Computed values

compound  space group  case  method  remark  result  experiment
In3Ni2(10-10) slab  P-3m1  11.5-Å-thick slab  MACE-MPA-0 (machine-learned potential)  -  surface energy 1.05 J m⁻²  -
CuNi2Sn  Ama2  -  DFT (PBE)  -  mean atomic volume 13.6 A^3/atom  CuNi2Sn (Fm-3m): volume 13.05 Å³/atom (diffraction)
Ag2Li3(110) slab  P4/mmm  4.5-Å-thick slab  DFT (PBEsol)  doubtful  DOS within ~0.2 eV of E_F 0.312 states/eV per atom  -
BaBiGaO2Sr5  P4/mmm  -  r2SCAN+rVV10  -  mean atomic volume 27.4 A^3/atom  -
CoRu(10-10) slab  P-3m1  4.6-Å-thick slab  DFT (PBE)  -  work function Φ 4.83 eV  -
NaLiAl2Se4  C2221  neutral F interstitial, 32-atom cell  DFT (PBEsol)  -  calculated largest energy gap near the Fermi level 2.343 eV; calculated HOMO-LUMO gap 0.000 eV  -
I2Pb  -  two-dimensional (2D) nanosheet  r2SCAN meta-GGA  -  electron affinity 3.76 eV  -
B2K3Nb3O12  P31m  barium incorporated on the potassium sublattice (BaK), 1-in-6 replacement  TPSS  doubtful: it includes the strain energy of another functional's geometry  substitution energy -2.00 eV  -
MnFeNi2  I-4m2  -  DFT-LDA  not the ground state  net magnetic moment μ 0.33 μB/atom  -
HfSe4Ta  C2/m  two-dimensional (2D) nanosheet, 2 layers thick  PBE+D3(BJ)  -  avg. NN distance r_NN 2.614 Å; vertical distance between the top and bottom atoms 9.391 Å; mean spacing of neighbouring layers 6.104 Å  -
BiSe4Y3  Pm-3m  -  DFT-LDA  -  DOS within ~0.4 eV of E_F 0.515 states/eV per atom  -
CoNiSnSi  P4mm  (110) surface, 4.5 Å film  DFT (PBEsol)  doubtful: it includes the strain energy of another functional's geometry  surface energy 0.98 J m⁻²  -
CuSe  P63/mmc  -  DFT (PBE)  -  DOS within ~0.2 eV of E_F 0.648 states/eV per atom  -
orthorhombic CoTe2  -  -  DFT (PBEsol)  -  DOS within ~0.2 eV of E_F 0.824 states/eV per atom; spin polarization near E_F -6.55 %; largest atomic spin magnetic moment 0.313 μ_B  -
Sr2ZrSnO6  I4/m  Sc substituting for Sr, 1 in 6  DFT (PBEsol)  doubtful: the cell, or its vacuum, may be too small for this result  average nearest-neighbor distance at the 8-coordinate dopant site 2.580 Å  -
ordered Cd0.75Zn0.25Se0.5Te0.5  P3m1  -  DFT (PBE)  -  mean atomic volume 31.3 A^3/atom  -